Compound; Symmetry; Case; Method; Remark; Theoretical E_gap [eV]; experiment
AuC₂N₃; Cmcm, No. 63; -; DFT-LDA; -; 2.0; -
Ag₂Au; I4/mmm, No. 139; +1% biaxial strain in the (001) plane; HSE06 hybrid DFT; -; 0.0; -
cubic InN; -; -; revM06; -; 2.0; band gap = 0.61 eV (zincblende, direct)
BaYAgS₂Se; Cmcm, No. 63; -; HSE06 hybrid DFT; -; 2.3; -
K₂CdPbO₄; P2/m, No. 10; -; HISS+SOC; -; 3.2; -
Cs2AuAs; Cmcm; at 8 GPa; rev-vdW-DF2; -; 0.3; -
Ti4GaSn; P-6m2; -4.5% biaxial strain in the (11-20) plane; optB86b-vdW; -; 0.0; -
zinc-blende MgSe; F-43m, No. 216; +1.5% biaxial strain in the (001) plane; HSE06 hybrid DFT; -; 3.5; unstrained MgSe (zinc blende, F-43m): band gap = 4.05 eV (300 K)
Rb2PbCd2Se4; C2/m; -; r2SCAN+rVV10; -; 1.6; -
alpha-SnSe; -; +1.6% uniaxial strain along [100], other dimensions held; GW (G0W0@r2SCAN); -; 1.1; unstrained SnSe (orthorhombic, Pnma): band gap = 0.9 eV
MgZn₃O₄; I-42m, No. 121; -0.5% uniaxial strain along [100]; evGW@r2SCAN; -; 4.1; MgZn3O4 (alloy, P63mc): band gap = 3.83 eV (film, optical absorption)
CdO; Fm-3m; -0.8% biaxial strain in the (001) plane; HISS; -; 1.8; CdO (Fm-3m): optical gap = 2.29 eV (polycrystal, direct, Burstein-shifted, electron concentration 0.9 to 1.6e20 cm-3, photocurrent quantum yield spectra)
Sc₅YN₆; Pmmm, No. 47; -; TPSSh; -; 0.6; -
KAuSe; Pnma; -; HSE06 hybrid DFT; -; 2.8; -
Ti₃N₂; R-3m, No. 166; on the lattice of Hf3N2; HISS; -; 0.0; -
TiIr₅; Cmmm, No. 65; -; MN12-L; -; 0.0; -
MgHgZn2Te4; R3m; -; r2SCAN meta-GGA; -; 0.9; -
Dion–Jacobson layered perovskite CsSr₂Nb₃O₁₀; -; -; r2SCAN meta-GGA; -; 2.0; -
CaZrGeO₅; P-1, No. 2; -; EV93; -; 4.3; -
TaWMo₄; Cmmm, No. 65; -; r2SCAN+SOC; -; 0.0; -
CuSiSO₂; Pmc2₁, No. 26; at 2 GPa; r2SCAN+rVV10; -; 0.0; -
MgCd3S4; C2/m; -; optB88-vdW; -; 0.5; -
Ti₃Se; R-3c, No. 167; -; optB88-vdW; -; 0.0; -
AlGa2PAs2; I-4m2; -; TPSSh; -; 2.0; -
Ga3AlPAs3; R3m; -1.2% biaxial strain in the (11-20) plane; r2SCAN+rVV10; -; 1.4; -
TiNbPd₂; P4/mmm, No. 123; -; rMS-RPBEl; -; 0.0; -
BaYAgSe3; Cmcm; -; DD-RSH-CAM; -; 2.6; -
hexagonal La2O3; P-3m1; -; optB88-vdW; -; 3.9; band gap = 5.4 eV (single crystal, optical absorption edge)
AuCuGa₂O₄; P-6m2, No. 187; at 16 GPa; DD-r2SCANH; -; 2.0; -
Sc₂B; P-3m1, No. 164; on the lattice of Sc2C; HISS; -; 0.0; -
Ba₈SbP₃; Amm2, No. 38; -; r2SCAN+SOC; -; 0.0; -
rock-salt ZnO; -; +0.75% uniaxial strain along [001]; QSGW; doubtful: the differences between the cells may be largely numerical noise or rounding; 3.7; unstrained ZnO (wurtzite, P63mc): band gap = 3.35 eV (300 K, direct)